- zinc metastannate (ZnSnO3) [R32, #155]: SevenNet-l3i5 (machine-learned potential) volume 12 A^3/atom
- CaGa2 [P63/mmc]: GGA-PBEsol volume 20 A^3/atom
- BiAlO3 [R3m, #160], +0.75% strain applied along the [11-20] axis: PET-OMat-S (machine-learned potential) volume 12 A^3/atom
- MoFeAl6 [C2/m, #12], (100) biaxial strain, ε = +1.2%: EAM (force field) (remark: doubtful: it relaxed to a cell whose proportions differ from the given one's by over 8%) volume 16 A^3/atom
- Fe3TlS3 [P6_3/m, #176]: PET-OMat-S (machine-learned potential) volume 19 A^3/atom
- calcium hydride (CaH2) [P4_2/mnm, #136]: PET-OMat-S (machine-learned potential) volume 16 A^3/atom; vs measured: CaH2 (Pnma): volume = 11.98 Å³/atom (diffraction)
- Ni3Si [Pm-3m], +1% biaxial strain in the (001) plane: PET-OMat-S (machine-learned potential) volume 11 A^3/atom
- rhodium metal (Rh), 5 GPa: r²SCAN volume 14 A^3/atom; vs measured: Rh (Fm-3m) at ambient pressure: volume = 13.75 Å³/atom (diffraction)
- FeSb2S4 [Pnma], at 6 GPa: PET-MAD-S 1.6 (machine-learned potential) volume 18 A^3/atom; vs measured: FeSb2S4 (Pnma) at ambient pressure: volume = 21.65 Å³/atom (diffraction)
- ordered Ba0.5Ca0.5Cd2Sb2 [P2/m, #10], +3% strain applied along the [010] axis: PET-OMat-S (machine-learned potential) volume 32 A^3/atom
- ordered MoS0.5Se1.5 [P3m1, #156]: PBE+D3(BJ) volume 19 A^3/atom
- ordered TlGaSe1.5Te0.5 [P3m1, #156]: LDA volume 28 A^3/atom
- Rb5CuSe3 [P-62m, #189], (11-20) biaxial strain, ε = +2%: r²SCAN volume 41 A^3/atom
- rock-salt zirconium mononitride, (001) biaxial strain, ε = -3%: LDA volume 11 A^3/atom; vs measured: unstrained ZrN (Fm-3m): volume = 11.99 Å³/atom (diffraction)
- ordered AlP0.5Sb0.5 [P3m1, #156]: PBEsol+D3 volume 25 A^3/atom
- MnCoPt3Pd3 [P-4m2, #115], -1.2% strain applied along the [001] axis: GGA-PBE volume 15 A^3/atom